First-principles data

Formula, Space group, Case, Method, Volume [Å3/atom], observed
tetragonal LaAg2Al2, "I4/mmm, no. 139", -, vdW-DF3-opt2, 21.3, -
Al4PAsSb2, P-4m2, -, rSCAN, 25.3, -
tetragonal ordered Fe2Sb0.75As0.25, "I4mm, no. 107", -, PBEsol, 14.6, -
hexagonal delafossite ScCuO2, -, -, rigid-ion Morse (force field), 12.7, "volume = 12.79 Å³/atom (300 K, diffraction)"
orthorhombic WTaGeSi3, "Amm2, no. 38", -, HSEsol, 14.0, -
triclinic ordered MgAs0.5P3.5, "P1, no. 1", -1% biaxial strain in the (001) plane, PET-MAD-S 1.6 (machine-learned potential), 19.9, -
orthorhombic V2Al, "Cmcm, no. 63", -, r²SCAN, 13.8, -
trigonal ordered In0.5Ga0.5As0.25Sb0.75, "P3m1, no. 156", -, PBEsol, 30.0, -
tetragonal Ti4N5, "I4/m, no. 87", -, r²SCAN, 10.2, -
LaPtIn3, I4mm, +2% biaxial strain in the (001) plane, r²SCAN, 25.0, -
orthorhombic BaRu2P2, "Fmmm, no. 69", -, HSE06, 19.6, -
tetragonal ordered Cd0.2Zn0.8S0.2Te0.8, "I-4, no. 82", -, LDA+U, 25.8, -